Simulation summary

IrGa2 (No. 225) / r2SCAN / V/N 16.9 Å³/atom; vs observed: IrGa2 (Cmcm): volume 15.32 Å³/atom (diffraction)
LaAlSeS (Pm) / HISS / V/N 23.2 Å³/atom
CaSnSe2 (No. 123) / PBEsol / V/N 26.0 Å³/atom
SiC (No. 44), 5 GPa / MEAM (force field) / V/N 10.0 Å³/atom; vs observed: SiC (R3m) at ambient pressure: volume 10.34 Å³/atom (diffraction)